Compound  Space group  Case  Theory  Remark  Result  measured
ordered AgCl0.5I0.5  P4mm, No. 99  -  r2SCAN+D4  -  electron effective mass 0.24 mₑ  -
InPS3  C2/m, No. 12  on the lattice of AgPS3  HSE06  -  theoretical Eg^dir 2.064 eV  -
Zr4GeSb7  Pm, No. 6  -1.6% biaxial strain in the (001) plane  LDA  -  theoretical energy gap 0.00 eV  -
Sn5SbAs6  Cm, No. 8  -1% biaxial strain in the (100) plane  PBE  -  mean density of states in a window of roughly ±0.4 eV centred on EF 0.397 states/eV per atom; energy relative to the unstrained structure 1.058 meV per atom; avg. in-plane stress (+ = tension) -0.632 GPa  -
cinnabar-type CdTe  -  -  PBEsol  -  compression modulus 47 GPa  CdTe (F-43m): bulk modulus 42.1 GPa
AlGaB2N4  Cm, No. 8  -3% biaxial strain in the (100) plane  HSE06@PBE  -  theoretical Eg^dir 5.411 eV  -
HgZn2PBi  P4mm, No. 99  -  PBE+D3(BJ)  -  calculated density 7.855 g/cm3; mean nearest-neighbor separation 2.645 Å; lattice parameter c 8.405 Å; ⟨d⟩ from the Bi site to its 5 NNs 2.963 Å  -
Pb2CaBaO6  P4/mmm, No. 123  -  PBE  doubtful: it includes the strain energy of another functional's geometry  E_f -1.54 eV per atom  -
Pb2FeNbO6  P4/mmm  -  PBE  -  net magnetization 0.37 Bohr magnetons per atom  -
monoclinic HfO2  P21/c, No. 14  +1.5% biaxial strain in the (001) plane  r2SCAN  -  theoretical energy gap 4.46 eV  unstrained HfO2 (monoclinic, P21/c): band gap 5.31 eV (powder, 300 K, diffuse reflectance)
AlGa5As6  P3m1, No. 156  -  HSE06@PBE  -  theoretical Eg^dir 1.030 eV  -
BrF3  Cmc21, No. 36  +1% biaxial strain in the (001) plane, other dimensions held  vdW-DF-C09  doubtful: it relaxed to a cell whose proportions differ from the given one's by over 8%  directional harmonic mean hole mass ⟨1/mh*⟩⁻¹ 1.683 mₑ; energy relative to the unstrained structure 0.372 meV per atom; avg. in-plane stress (+ = tension) 0.372 GPa  -
Cu2Li  P6/mmm, No. 191  -  PBEsol  -  mean density of states in a window of roughly ±0.2 eV centred on EF 0.280 states/eV per atom; avg. Fermi velocity vF 9.863 10⁵ m/s  -
Zr3CoO4F6  Fm-3m, No. 225  -  PBE+U  -  net magnetization 0.00 Bohr magnetons per atom  -
ordered Ta0.5Nb0.5W  F-43m, No. 216  -  PBEsol  -  lattice parameter along the a axis 6.411 Å; calculated density 16.17 g/cm3; mean nearest-neighbor separation 2.776 Å  -
CaLiN  Pnma, No. 62  +2% biaxial strain in the (001) plane, other dimensions held  PBEsol  without LO-TO splitting  highest optical phonon frequency at Γ 596 cm⁻¹  -
CaSnZnO3  P4mm  -  LDA+U  -  theoretical energy gap 0.00 eV  -
Zn2NI  P3m1, No. 156  -  vdW-DF-cx  doubtful: the gap is so narrow that the bands may be inverted  electron effective mass 0.06 mₑ  -
alpha-Zr  P63/mmc, No. 194  -  revPBE  -  mean density of states in a window of roughly ±0.2 eV centred on EF 1.003 states/eV per atom; avg. Fermi velocity vF 3.373 10⁵ m/s  -
Ta2LiKO6  R3, No. 146  at 9 GPa  PBEsol  -  lattice parameter along the a axis 5.370 Å; lattice parameter c 13.63 Å; calculated density 7.374 g/cm3; mean nearest-neighbor separation 2.013 Å; smallest first-neighbour distance of tantalum 1.920 Å; largest Ta–ligand distance in the first coordination shell 2.019 Å  -
Hf2ZrSnO8  P-42m  -  PBE  -  calculated density 8.501 g/cm3; mean nearest-neighbor separation 2.074 Å; lattice parameter along the a axis 5.135 Å; lattice parameter c 5.148 Å; ⟨d⟩ from the Sn site to its 4 NNs 1.994 Å  -
Cu6CTe  P-6m2, No. 187  -  PET-OMat-S (machine-learned potential)  -  lowest optical phonon frequency at Γ (imaginary shown as negative) -291.9 cm⁻¹  -
K2NiF4-type ZrSr2O4  -  -0.8% uniaxial strain along [001]  PBEsol  doubtful  electron effective mass 0.52 mₑ  -
Mo2NbTaC2  P3m1, No. 156  P3m1 order with 30% unlike pairs  PBE  -  mean density of states in a window of roughly ±0.4 eV centred on EF 0.383 states/eV per atom  -